Computed values

carbon, atomically thin sheet, uniaxial strain εyy = -0.5%, y in-plane and ⊥ shortest lattice vector by LDA (remark: doubtful: the k-mesh, or the interpolation on it, may be too coarse) → strain energy 0.399 meV/atom, σ2D (uniaxial, tensile positive) -1.366 N/m
Sb2Se2Te, atomically thin sheet by GGA-PBE (remark: doubtful) → ionisation energy 5.52 eV
elemental silicon by GW (G0W0@PBE) → calculated bandgap 1.11 eV; vs experimental value: band gap 1.12 eV (298 K, undoped)
TiSn3S8, atomically thin sheet by rSCAN → reciprocal of the direction-averaged inverse hole effective mass 0.345 mₑ
SnGeSiS6 (space group Cc, #9), (001) biaxial strain, ε = -2% by r²SCAN → calculated bandgap 2.11 eV
Li6CS (space group P-6m2, #187), (0001) biaxial strain, ε = -1.5% by r²SCAN → calculated bandgap 0.00 eV
lithium metagermanate (space group Cmc21, #36), (010) biaxial strain, ε = +1% by r²SCAN → lowest zone-center optical phonon frequency (negative if imaginary) 154.8 cm^-1
Ba2ZrPbO6 (space group P4/mmm, #123), using the Ba2TiPbO6 cell parameters by PW91 → calculated bandgap 0.92 eV
Cd2SSe (space group R-3m) by WC (remark: doubtful) → electronic density of states near the Fermi level (within about 0.2 eV) 0.132 states/eV per atom
Al5InTe3Se3, atomically thin sheet, biaxially strained in plane by +1% by HSE06@PBE → calculated bandgap 2.27 eV
Li4Nb3Mn3Te2O16 (space group Cm) by HSE (remark: not the ground state) → calculated bandgap 1.72 eV
Cu4OS (space group P-43m, #215) by PBE+D3(BJ) → atomic volume 16.1 A^3/atom
TaNi2 (space group I4/mmm, #139) by GGA-PBE → electronic density of states near the Fermi level (within about 0.2 eV) 0.434 states/eV per atom, mean Fermi velocity ⟨vF⟩ 4.207 10⁵ m/s
gold dioxide (space group Fmmm, #69) by rev-vdW-DF2 → electronic density of states near the Fermi level (within about 0.2 eV) 0.798 states/eV per atom, mean Fermi velocity ⟨vF⟩ 2.386 10⁵ m/s
Zn3InGaO6 (space group R3m), +1% uniaxial strain along [0001] by GGA-PBE → lattice parameter a 3.329 Å, unit-cell parameter c 42.47 Å, calculated density 5.826 g/cm³, average nearest-neighbor distance ⟨dNN⟩ 2.009 Å, smallest first-neighbour distance of oxygen 1.922 Å, d_max from O to its first coordination shell 2.220 Å
Cr2IBr5, atomically thin sheet, biaxially strained in plane by -2% by GGA-PBEsol (remark: doubtful) → CBM depth below vacuum 4.58 eV
ReMoO6 (space group P4/mnc, #128) by GGA-PBE (remark: doubtful: it includes the strain energy of another functional's geometry) → ΔHf -1.75 eV per atom
BiSbTe3 (space group R3m, #160), 8 GPa by GGA-PBEsol → change in cell volume -12.30 %
Hf4Al2CN (space group P-3m1, #164), (0001) biaxial strain, ε = +1.5% by GGA-PBEsol → lattice parameter a 3.252 Å, unit-cell parameter c 14.05 Å, calculated density 10.24 g/cm³, average nearest-neighbor distance ⟨dNN⟩ 2.418 Å, smallest first-neighbour distance of aluminum 2.942 Å, d_max from Al to its first coordination shell 3.252 Å
Ge2ZnO3 (space group P4mm, #99) by LDA → effective mass of electrons 0.46 mₑ
In4GaAlP6 (space group Cm, #8), shear strain of +3.38% between the [001] and [010] directions by GGA-PBEsol → average nearest-neighbor distance ⟨dNN⟩ 2.459 Å, smallest first-neighbour distance of gallium 2.393 Å, d_max from Ga to its first coordination shell 2.398 Å
Au3CdPb (space group P3m1, #156), -1% [11-20] uniaxial strain by GGA-PBEsol → lattice parameter a 4.626 Å, unit-cell parameter c 5.858 Å, calculated density 14.07 g/cm³, average nearest-neighbor distance ⟨dNN⟩ 2.815 Å, smallest first-neighbour distance of lead 2.852 Å, d_max from Pb to its first coordination shell 3.496 Å
ilmenite-type manganese metagermanate (space group R-3, #148), 20 GPa by r²SCAN → lattice parameter a 4.902 Å, unit-cell parameter c 13.78 Å, calculated density 6.102 g/cm³, average nearest-neighbor distance ⟨dNN⟩ 1.871 Å, smallest first-neighbour distance of manganese 2.020 Å, d_max from Mn to its first coordination shell 2.224 Å; vs experimental value: MnGeO3 (R-3) at ambient pressure: a = 5.015, c = 14.324 Å (X-ray diffraction); MnGeO3 (orthopyroxene (enstatite type), Pbca) at ambient pressure: density 4.777 g/cm³ (X-ray lattice constants)
caesium silver bismuth bromide (space group P4/mmm, #123), P4/mmm-ordered, unlike-pair fraction 33% by RPBE+D3 → calculated bandgap 0.00 eV; vs experimental value: Cs2AgBiBr6 (double perovskite, Fm-3m): band gap 2.1 eV (single crystal, indirect)